Volume: theory against experiment

AgSnF6 (P-1)
- calculated, PBEsol: 15.02 Å³/atom
- calculated, HSE06: 16.34 Å³/atom
- calculated, r²SCAN: 14.53 Å³/atom
- calculated, LDA: 13.36 Å³/atom
- calculated, PBE: 16.5 Å³/atom
- measured: 14.73 Å³/atom (diffraction)

KTmS2 (R-3m)
- calculated, HSE06: 25.14 Å³/atom
- calculated, r2SCAN+rVV10: 24.6 Å³/atom
- calculated, PET-OMat-S (machine-learned potential): 25.48 Å³/atom
- calculated, r²SCAN: 25.02 Å³/atom
- calculated, PBEsol: 24.61 Å³/atom
- measured: 24.92 Å³/atom (293 K, diffraction)

K2Cr2O7 (C2/m)
- calculated, r²SCAN: 18.41 Å³/atom
- measured: 16.18 Å³/atom (diffraction)

Dy3Cu4Ge4 (Immm)
- calculated, PBE: 17.75 Å³/atom
- calculated, r²SCAN: 17.34 Å³/atom
- measured: 17.48 Å³/atom (diffraction)

Bi2MoO6 (Pbca)
- calculated, r²SCAN: 13.29 Å³/atom
- measured: 13.62 Å³/atom (diffraction)

TlSe-type TlInTe2 (I4/mcm)
- calculated, PBEsol: 31.48 Å³/atom
- calculated, LDA: 30.14 Å³/atom
- calculated, r²SCAN: 34.09 Å³/atom
- calculated, PET-OMAD-S (machine-learned potential): 31.54 Å³/atom
- calculated, PET-OMat-S (machine-learned potential): 34.91 Å³/atom
- measured: 32.38 Å³/atom (diffraction)

C2H18CoN2O12S2 (P-1)
- calculated, r2SCAN+U+rVV10: 8.28 Å³/atom
- measured: 8.62 Å³/atom (293 K, diffraction)

LaP3O9·3H2O (P-6)
- calculated, r²SCAN: 10.92 Å³/atom
- calculated, r2SCAN+rVV10: 10.63 Å³/atom
- calculated, the RPA on the volume (on r2SCAN's orbitals): 10.91 Å³/atom
- measured: 10.91 Å³/atom (298 K, diffraction)